- C$_{6}$H$_{18}$Cl$_{4}$P$_{2}$Si (P2$_{1}$/c, #14), under an applied pressure of 0.5 GPa: r2SCAN+D3(BJ) V/N 10.5 Å3/atom; vs measured: C6H18Cl4P2Si (P21/c) at ambient pressure: volume 11.17 Å³/atom (120 K, diffraction)